Simulation summary

Q: What does MACE-MPA-0 (machine-learned potential) give for CdHfNa2Se2Te2 (Fmm2)?
A: The incompressibility is 23 GPa.

Q: What does PET-MAD-S 1.6 (machine-learned potential) give for FeB-type HfSi (Pnma) ([010]–[100] shear strain: +2.25%)?
A: The strain energy per atom is 3.492 meV/atom and the shearing stress is 2.985 GPa.

Task: estimate the MACE-MPA-0 (machine-learned potential) result for F6InNaSr (P312) (P = 2.5 GPa).
Answer: volume per atom 16 A^3/atom

Q: What does rev-vdW-DF2 give for Ti2Mo2Ru (I4/mmm) (remark: doubtful: it includes the strain energy of another functional's geometry)?
A: The heat of formation is -0.4 eV per atom.

Q: What does PBEsol give for InPS2Se2 (C2)?
A: The harmonic average of the effective mass of holes over crystal directions is 0.640 m₀, the G_VRH is 11.46 GPa, the Hill-averaged Young's modulus is 28.91 GPa, the Poisson's ratio (Voigt–Reuss–Hill average) is 0.261 and the polycrystalline longitudinal sound velocity is 2.985 km/s.

Q: What does LDA give for Zr2WMo3 (R-3m)?
A: The average DOS within approximately ±0.2 eV of the Fermi level is 0.543 states/eV per atom.

Task: estimate the r²SCAN result for La3P2S (P-3m1).
Answer: average DOS within approximately ±0.2 eV of the Fermi level 0.302 states/eV per atom, Drude plasma energy ħω_p averaged over directions 3.616 eV, intraband plasma energy for polarisation parallel to the basal plane 3.773 eV, Drude plasma frequency for light polarized along c 3.279 eV, directionally averaged resistivity–mean free path product 25.73 10⁻¹⁶ Ω m² and basal-plane ρλ 23.93 10⁻¹⁶ Ω m²

Task: estimate the r2SCAN+D4 result for N2SiZn (R3m) (P = 10 GPa).
Answer: computed smallest direct gap 1.432 eV

Task: estimate the r²SCAN result for Ag3CuNb2 (P-6m2).
Answer: heat of formation 0.2 eV per atom

Task: estimate the r²SCAN result for MgRhZn (I4mm).
Answer: volume per atom 15 A^3/atom

Q: What does HSE06 give for AgAu2Y3 (P4/mmm)?
A: The volume per atom is 24 A^3/atom.

Q: What does DD-RSH-CAM give for zinc-blende BeO (biaxially strained by -1% in the (110) plane)?
A: The computed smallest direct gap is 11.79 eV.
In the lab, unstrained BeO (P63mc) shows a band gap of 10.59 eV (ground-state structure, not zinc-blende; at Γ).

Q: What does PET-OMat-S (machine-learned potential) give for SrPtZn2 (R3m)?
A: The incompressibility is 52 GPa.

Q: What does r2SCAN+D3(BJ) give for InO4Ta (I41md)?
A: The heat of formation is -2.6 eV per atom.

Task: estimate the PBEsol result for GeSiTi2 (P2/m).
Answer: wavenumber of the lowest-lying optical phonon at the Brillouin zone centre (negative if imaginary) 101.1 1/cm

Q: What does r²SCAN give for NSi3 (P6322)?
A: The wavenumber of the lowest-lying optical phonon at the Brillouin zone centre (negative if imaginary) is -503.6 1/cm.

Q: What does r²SCAN give for NPtTi3 (Pm-3m)?
A: The heat of formation is -1.3 eV per atom.

Task: estimate the PET-OMat-S (machine-learned potential) result for Ca2MnO3 (P-3m1) (remark: without LO-TO splitting).
Answer: maximum zone-center phonon frequency (no LO-TO splitting) 497 1/cm

Q: What does r²SCAN give for AgGaMgSe3 (Cm)?
A: The volume per atom is 25 A^3/atom.

Task: estimate the HSE06 result for Hg3Mg3Se7Zn (R3).
Answer: computed electronic band gap 1.6 eV

Task: estimate the HSE06 result for Al4As2InP3 (Imm2) (biaxially strained by -1.2% in the (001) plane).
Answer: volume per atom 22 A^3/atom

Task: estimate the HSE06 result for In3Rh2 (P-3m1) (uniaxial strain ∥ [0001]: -2.4%).
Answer: volume per atom 19 A^3/atom

Task: estimate the r2SCAN+rVV10 result for InNaSe2 (P-3m1) (biaxially strained by -3% in the (0001) plane).
Answer: volume per atom 23 A^3/atom
When unstrained InNaSe2 (R-3m) is measured, the volume is 23.79 Å³/atom (diffraction).

Q: What does r²SCAN give for TaIrRuAl (R3m)?
A: The volume per atom is 15 A^3/atom.

Q: What does WC give for PdTe2 (Pa-3)?
A: The computed electronic band gap is 0.0 eV.
Measurements on PdTe2 (P-3m1) find a band gap of 0 eV (a metal, no gap).

Task: estimate the HSE06 result for BiCa2O6Sb (C2/m).
Answer: computed electronic band gap 3.4 eV

Q: What does rVV10 give for BiGeSeTe2 (C2) (biaxially strained by +1% in the (001) plane) (remark: without LO-TO splitting)?
A: The maximum zone-center phonon frequency (no LO-TO splitting) is 272 1/cm.

Task: estimate the r2SCAN+D3(BJ) result for F (C2/m) (P = 1.5 GPa).
Answer: wavenumber of the lowest-lying optical phonon at the Brillouin zone centre (negative if imaginary) 106.9 1/cm

Q: What does HSE06 give for MgSe (R3m)?
A: The computed electronic band gap is 3.6 eV.
When MgSe (zinc blende, F-43m) is measured, the band gap is 4.05 eV (300 K).

Task: estimate the r²SCAN result for BaFSe2Y (P4/mmm).
Answer: unit cell dimension a 5.584 Å, unit-cell edge length c 4.356 Å, ρ_calc 4.928 g cm⁻³ and average nearest-neighbor distance 2.696 Å

Task: estimate the GAM result for AlIn2N5Sc2 (C2/m) (remark: doubtful).
Answer: harmonic average of the effective mass of holes over crystal directions 0.668 m₀

Task: estimate the HSE06+BSE result for CsRbSc2O4 (P-6m2).
Answer: refractive index n at 589 nm with electron-hole interaction 2.157